Compound & Symmetry & Case & expt. & Functional & Remark & Result \\
\hline
ZrHfO4 & P-4m2 & neutral O vacancy (next to 2 Hf), under +1% of biaxial strain in the (001) plane, 24-atom cell & - & PBEsol & - & computed max. energy gap near E$_F$ 2.711 eV; computed energy gap between occupied and unoccupied states 1.051 eV \\
cubic magnesium monoxide (MgO) & Fm$\bar{3}$m & - & band gap 7.8 eV (magnesia) & HSE06 & - & computed max. energy gap near E$_F$ 6.596 eV; computed energy gap between occupied and unoccupied states 6.596 eV \\
orthorhombic carborundum (SiC) & Imm2 & ε$_{biaxial}$ = +2.25%, strain plane (110) & unstrained SiC (6-layer polytype, P63mc): band gap 3.02 eV (optical) & PBE & - & computed max. energy gap near E$_F$ 1.216 eV; computed energy gap between occupied and unoccupied states 1.216 eV \\
GaAlO3 & R32 & neutral O vacancy (site 2 of 2), 40-atom cell & GaAlO3 (alloy, R-3c): band gap 6.45 eV (film, XPS energy-loss onset) & r²SCAN & - & computed max. energy gap near E$_F$ 3.896 eV; computed energy gap between occupied and unoccupied states 3.896 eV \\
cubic thorium(IV) oxide (ThO$_2$) & Fm$\bar{3}$m & H$_\text{O}$, sublattice concentration 1/16 & undoped ThO2 (Fm-3m): band gap 5.75 eV & HSE06 & - & computed max. energy gap near E$_F$ 5.335 eV; computed energy gap between occupied and unoccupied states 0.000 eV; total spin magnetic moment of the cell 1 μ_B; maximum atom-resolved spin moment 0.040 μ_B \\
monoclinic dimercury sulfate (Hg$_2$SO$_4$) & P2/c & V$_\text{O}$[0] (site 1 of 2), 28 atoms per supercell & - & r2SCAN+D4 & - & computed max. energy gap near E$_F$ 2.497 eV; computed energy gap between occupied and unoccupied states 2.497 eV \\
Al2PAs & P-4m2 & - & - & TASK & - & computed max. energy gap near E$_F$ 2.264 eV; computed energy gap between occupied and unoccupied states 2.264 eV \\
orthorhombic ordered Mg$_{0.5}$Zn$_{0.5}$O & Amm2 & V$_\text{O}$[0] (site 1 of 6), 24 atoms per supercell & Mg0.5Zn0.5O (alloy, P63mc): band gap 4.5 eV (film) & PBE+D3 & - & computed max. energy gap near E$_F$ 1.541 eV; computed energy gap between occupied and unoccupied states 1.541 eV \\
rhombohedral Ga$_2$AlInO$_6$ & R3 & Sn$_\text{Ga}$ (site 1 of 2), sublattice concentration 1/8 & - & PBE & - & computed max. energy gap near E$_F$ 2.060 eV; computed energy gap between occupied and unoccupied states 0.000 eV \\
orthorhombic ordered Si$_{0.5}$Ge$_{0.5}$ & Pmm2 & - & Si0.5Ge0.5 (alloy, amorphous): optical gap 1.45 eV (film, hydrogenated a-Si,Ge:H, about 50 at.% Ge, glow discharge, Tauc plot) & HSE06@PBE & - & computed max. energy gap near E$_F$ 0.975 eV; computed energy gap between occupied and unoccupied states 0.975 eV \\
InGaZnO4 & R3m & neutral O vacancy (next to 1 Ga and 3 In), 28-atom cell & undoped InGaZnO4 (phase not stated): band gap 3.4 eV & vdW-DF-cx & - & computed max. energy gap near E$_F$ 0.523 eV; computed energy gap between occupied and unoccupied states 0.523 eV \\
delafossite copper indium oxide & R$\bar{3}$m & O$_\text{i}$[0], 28 atoms per supercell & - & RPBE & - & computed max. energy gap near E$_F$ 0.309 eV; computed energy gap between occupied and unoccupied states 0.309 eV \\
KRbSn2O3 & R-3m & - & - & PBE & - & computed max. energy gap near E$_F$ 1.041 eV; computed energy gap between occupied and unoccupied states 1.041 eV \\
SnSeS & Imma & - & SnSeS (alloy, P-3m1): band gap 1.59 eV (nanostructure, diffuse reflectance) & PBEsol & - & computed max. energy gap near E$_F$ 0.261 eV; computed energy gap between occupied and unoccupied states 0.261 eV \\
tetragonal HgInAlTe$_4$ & I$\bar{4}$ & - & - & PBE+D3(BJ) & - & computed max. energy gap near E$_F$ 1.056 eV; computed energy gap between occupied and unoccupied states 1.056 eV \\
tetragonal KLiTe & P4/nmm & Ba$_\text{K}$, sublattice concentration 1/8 & - & PBEsol & doubtful: the moment doesn't fit the electron count, so bands are partly filled on this k-mesh & computed max. energy gap near E$_F$ 2.377 eV; computed energy gap between occupied and unoccupied states 0.000 eV \\